Simulation summary

Q: What does HSE06+D3 give for Rb2YInCl6 [#14]?
A: The computed energy gap is 4.36 eV.

Task: estimate the DFT-HSE06 result for Rb2PdF6 [Fm-3m].
Answer: computed energy gap 4.61 eV

Q: What does DFT-HSE06 give for RbBa2SbS5 [#140]?
A: The computed energy gap is 1.53 eV.

Task: estimate the DFT-HSE06 result for Bi2O2ICl [#99].
Answer: computed energy gap 2.34 eV
As measured, Bi2O2ICl (alloy, P4/nmm) has a band gap of 1.86 eV (optical absorption edge).

Q: What does r2SCAN+rVV10 give for Hg3Ge [#166]?
A: The computed energy gap is 0.00 eV.

Task: estimate the DFT-r2SCAN result for Si3O4NCl [Cm].
Answer: computed energy gap 6.03 eV

Task: estimate the DFT-HSE06 result for CaAgTeF [#129].
Answer: computed energy gap 2.25 eV

Task: estimate the DFT-r2SCAN result for ZrV2O6Br2 [#147].
Answer: computed energy gap 2.72 eV